Computed values

- SnSi2Ge3 (Imm2): GFN1-xTB (tight binding) average volume per atom 24.4 Å^3/atom
- Al1 Ga1 In2 O6 (Cm, monoclinic), +0.8% biaxial strain in the (001) plane: PET-OMAD-S (machine-learned potential) average volume per atom 11.6 Å^3/atom
- Ag1 Co4 Rh1 (P-6, hexagonal), +3% biaxial strain in the (10-10) plane: RPBE average volume per atom 13.7 Å^3/atom
- Al1 Bi1 O6 Pb2 (Fm-3m, cubic): DFT-r2SCAN average volume per atom 12.8 Å^3/atom
- Föppl-structure lithium peroxide: DFT-PBEsol average volume per atom 8.2 Å^3/atom; vs expt.: volume 8.37 Å³/atom (diffraction)
- Co2 Ge3 Pt2 Si1 (Pm, monoclinic): DFT-PBEsol average volume per atom 14.1 Å^3/atom
- FePtNi (P3m1), +2% biaxial strain in the (0001) plane: PET-OMat-S (machine-learned potential) average volume per atom 13.4 Å^3/atom
- D019 Ti3Ga, +0.75% uniaxial strain along [11-20]: DFT-PBEsol average volume per atom 15.7 Å^3/atom; vs expt.: unstrained Ti3Ga (P63/mmc): volume 16.54 Å³/atom (diffraction)
- tetragonal lead titanate, -2.4% biaxial strain in the (001) plane: DFT-PBEsol average volume per atom 13.0 Å^3/atom; vs expt.: unstrained PbTiO3 (P4mm): volume 12.68 Å³/atom (298 K, diffraction)
- TiSiO4 (titanium orthosilicate) (Cmmm, orthorhombic): DFT-PBEsol average volume per atom 9.1 Å^3/atom
- Y2GeMoS8 (I-4m2): PET-OMat-S (machine-learned potential) average volume per atom 25.3 Å^3/atom
- Mo1 Nb1 Se8 W2 (Pmm2, orthorhombic), -2% uniaxial strain along [001]: GFN1-xTB (tight binding) average volume per atom 18.4 Å^3/atom
- Cd1 S2 Sn1 (P4mm, tetragonal): DFT (LDA) average volume per atom 22.6 Å^3/atom
- Nb2 O9 Pb3 Zr1 (P4/mmm, tetragonal), +1% biaxial strain in the (001) plane: PET-OMat-S (machine-learned potential) average volume per atom 14.4 Å^3/atom
- Ba1 O6 Pb1 Sn2 (P4/mmm, tetragonal): DFT-PBEsol (remark: doubtful) average volume per atom 13.7 Å^3/atom
- RhCo2Ni (Pmm2), -2.4% uniaxial strain along [010]: PET-OMat-S (machine-learned potential) average volume per atom 11.6 Å^3/atom